Calculated properties

Q: What does r2SCAN+rVV10 give for Ir(110) [Fm-3m]/V3Ge(110) [Pm-3n]?
A: The ideal work of separation is 7.67 J/m2, the d_min (film–substrate) is 2.36 Å and the work function difference (film minus the substrate) is 1.16 eV.

Q: What does r2SCAN with HSE06 band edges give for Hf3Si2 on CdS(0001) (remark: this method failed a lab check: a barrier's change between two contacts on one III–V crystal; this method failed a lab check: a barrier's change between two nitrides or other such compounds on Si or Ge)?
A: The φBn is -0.220 eV and the φBp is 2.38 eV.

Q: What does r2SCAN+rVV10 with HSE06 band edges give for MoC(10-10) [P-6m2] deposited on MgO(100) [Fm-3m] (remark: this method failed a lab check: a barrier's change between two metals on one substrate)?
A: The φBn is 4.17 eV and the φBp is 2.53 eV.

Q: What does r2SCAN+rVV10 with HSE06 band edges give for a Zr3GeO8(001) [I-42m]/GeAsSe(001) [Pnna] heterostructure?
A: The VBO (film − the substrate) is -1.86 eV and the CBO (film − the substrate) is 1.57 eV.

Task: estimate the r2SCAN+rVV10 result for Fm-3m Co2MnSi(111) on P63mc ZnS(0001)A [4H polytype] (remark: this method failed a lab check: work of separation).
Answer: ideal work of separation 2.35 J/m2

Q: What does r2SCAN+rVV10 with HSE06 band edges give for a BeTe(110) [F-43m]/BaTi2O5(10-1) [C2] heterostructure?
A: The VBO (film − the substrate) is 3.11 eV and the CBO (film − the substrate) is 1.92 eV.

Task: estimate the r2SCAN+rVV10 result for Ba3P2O8(0001) [R-3m]/Ba5Nb4O15(0001) [P-3m1].
Answer: ideal work of separation 1.37 J/m2, d_min (film–substrate) 2.77 Å and interface dipole (ID) -0.521 eV

Task: estimate the DFT-PBEsol result for the (321) facet of cubic GaIrTi6 [Pm-3, No. 200].
Answer: vacuum work function 3.73 eV

Q: What does r2SCAN+rVV10 give for P6/mmm HfB2(0001) on Fm-3m Pd(111)?
A: The ideal work of separation is 5.79 J/m2, the d_min (film–substrate) is 2.50 Å and the work function difference (film minus the substrate) is -0.530 eV.

Task: estimate the HSE06 + SOC result for the junction between InxGa1−xAs (x = 0.9375) and AlAs1−xSbx (x = 0.625), strained to In0.75Al0.25As (001).
Answer: CBO (second layer − the first layer) 1.14 eV, VBO (first layer − the second layer) 0.00951 eV, theoretical band gap Eg of the first layer 0.333 eV and theoretical band gap Eg of the second layer 1.48 eV

Task: estimate the r2SCAN+rVV10 result for SrZnO2(001) [Pnma]/Ge(111) [Fd-3m].
Answer: ideal work of separation 1.38 J/m2, d_min (film–substrate) 1.91 Å and interface dipole (ID) -2.34 eV

Q: What does r2SCAN+rVV10 give for Pm-3m SrTiO3(100) on Amm2 BaTiO3(100)?
A: The ideal work of separation is 2.97 J/m2, the d_min (film–substrate) is 1.92 Å and the interface dipole (ID) is -2.76 eV.

Q: What does HSE06 with r2SCAN's spin-orbit shift give for a ZrS3/SiH heterobilayer?
A: The theoretical band gap Eg of the bottom layer is 2.91 eV and the theoretical band gap Eg of the top layer is 2.01 eV.

Task: estimate the r2SCAN+rVV10 with HSE06 band edges result for F-43m CdTe(110) on C2/c SrAl4O7(001).
Answer: VBO (film − the substrate) 2.31 eV and CBO (film − the substrate) -1.99 eV

Q: What does G₀W₀@r2SCAN (with r2SCAN's spin-orbit coupling added) give for tetragonal Ga3BAs4 [I-42m, No. 121]?
A: The theoretical Eg^dir (G0W0+SOC) is 1.67 eV and the theoretical Eg,dir − Eg (G0W0+SOC) is 0.03 eV.

Q: What does r2SCAN+rVV10 give for Ta2Ni(101) [I4/mcm]/ZnWO4(110) [P2/c]?
A: The d_min (film–substrate) is 1.96 Å and the interface dipole (ID) is -1.49 eV.

Q: What does r2SCAN+rVV10 with HSE06 band edges give for TiN(100) [Fm-3m] deposited on InF3(01-12) [R-3c] (remark: this method failed a lab check: a barrier's change between two metals on one substrate)?
A: The φBn is 1.19 eV and the φBp is 5.25 eV.

As measured, BaGe (Cmcm) has a volume of 32.45 Å³/atom (diffraction).
Q: What does DFT-r2SCAN give for orthorhombic BaGe [Cmcm, No. 63]?
A: The average volume per atom is 33.1 Å³ per atom.

Task: estimate the r2SCAN+rVV10 result for Sc2C(0001) [P-3m1]/MgO(100) [Fm-3m] (remark: this method failed a lab check: work of separation).
Answer: ideal work of separation 0.684 J/m2

Task: estimate the r2SCAN+rVV10 result for IrO2(101) [P42/mnm]/MgTe(10-10) [P63mc] (remark: this method failed a lab check: work of separation).
Answer: ideal work of separation 1.49 J/m2

Q: What does DFT-r2SCAN give for Au on amorphous HfSiO4 (remark: a learned potential made the glass)?
A: The Φm of the separated electrode is 5.12 eV and the W_sep (unrelaxed) is 0.215 J/m2.

Q: What does r2SCAN+rVV10 with HSE06 band edges give for a Ge(110) [Fd-3m]/Si3N4(10-10) [P31c] heterostructure?
A: The VBO (film − the substrate) is 2.00 eV and the CBO (film − the substrate) is -3.47 eV.

Task: estimate the r2SCAN+rVV10 with HSE06 band edges result for a GaAs(110) [F-43m]/BN(110) [F-43m] heterostructure, lattice match 2.
Answer: VBO (film − the substrate) 2.63 eV and CBO (film − the substrate) -1.86 eV

Task: estimate the r2SCAN+rVV10 result for K(110) [Im-3m]/HfB12(111) [Fm-3m], lattice match 4.
Answer: d_min (film–substrate) 2.79 Å